Calculated properties

Compound; Space group; Functional; V/N [Å³/atom]; expt.
BaLa2Cu2N3; I4/mmm; r2SCAN; 18.3; -
NiCaSr; P2₁/m; r2SCAN+rVV10; 32.0; -
Hg₄Ge₂₃; Pm3̄n; r2SCAN; 22.5; -
ZrZnK₂Se₄; C2/m; r2SCAN+rVV10; 26.1; -
La2BiSe; R-3m; r2SCAN+rVV10; 32.1; -
Pd₂₄CuEr₄Na₃O₃₂; Imm2; HSE06; 11.7; -
BeZn₂S₃; Cmc2₁; HSE06; 17.9; -
CuCr₂B₂; I4̄m2; r2SCAN; 9.1; -
BeMg₁₆Ca₇F₄₈; Cm; r2SCAN0; 12.8; -
CuInUS3; Cmcm; r2SCAN; 23.7; -
Ti₂HfMg₂CN₄; R3̄m; r2SCAN; 10.4; -
BaPdSe₂O₆; C2/c; HSE06; 17.6; -
Ti₉GeS₁₆; P3̄m1; r2SCAN; 18.6; -
CuLu₂CsTeSe₃; P3m1; r2SCAN+rVV10; 27.9; -
Fe₁₀Si₆B; P3̄1m; r2SCAN; 10.8; -
Mg₂Y₂Si₂Te; R3̄m; r2SCAN+rVV10; 24.7; -
AlPS₄; P2₁/c; r2SCAN+rVV10; 24.3; AlPS4 (P222): volume 23.99 Å³/atom (diffraction)
SnLa₂Sb₂Te₃; P4/nmm; r2SCAN+rVV10; 31.1; -
Ba2Sr2HfZr3O12; P21; r2SCAN; 14.3; -
Bi₃RbO₅; P2₁/c; r2SCAN; 19.6; -
CaCuVO4F; C2/c; r2SCAN; 12.5; -
IrNb₂Te₄; C2/m; r2SCAN; 23.4; -
AuCa₂C₆; P3̄m1; r2SCAN; 14.2; -
Bi₄K₂O₁₁; R3̄c; r2SCAN; 14.2; -